Computed values

| crystal | symmetry | theory | volume [A^3/atom] | lab value |
|---|---|---|---|---|
| AgHg2SbI2 | I-42d | r2SCAN | 37.3 | - |
| CuInSi2SbAs3 | P1 | r2SCAN | 23.7 | - |
| Sr2BiSbO6 | No. 148 | HSE06 | 14.7 | - |
| SrMg2Al2 | No. 139 | PBEsol | 24.8 | - |
| CsGaSCl2 | No. 71 | r2SCAN | 33.8 | - |
| Ti2CuH3 | No. 129 | r2SCAN | 8.6 | - |
| LiIrSn2 | No. 225 | PBEsol | 17.3 | - |
| PtTl4 | Im-3m | PBEsol | 28.0 | - |
| CsNbO2F2 | No. 157 | r2SCAN | 18.2 | - |
| Na2TlPb | No. 225 | r2SCAN | 27.2 | - |
| RhGaAs | F-43m | r2SCAN | 17.0 | - |
| barium monogermanide (BaGe) | No. 63 | r2SCAN | 33.1 | volume 32.45 Å³/atom (diffraction) |
| lithium trifluoroberyllate (LiBeF3) | No. 15 | r²SCAN+rVV10 | 8.8 | - |
| Sc2CuAl | No. 225 | r2SCAN | 18.5 | - |
| GaGeSbO6 | P312 | HSE06 | 10.2 | - |
| ThAlSi | No. 187 | PBEsol | 21.2 | - |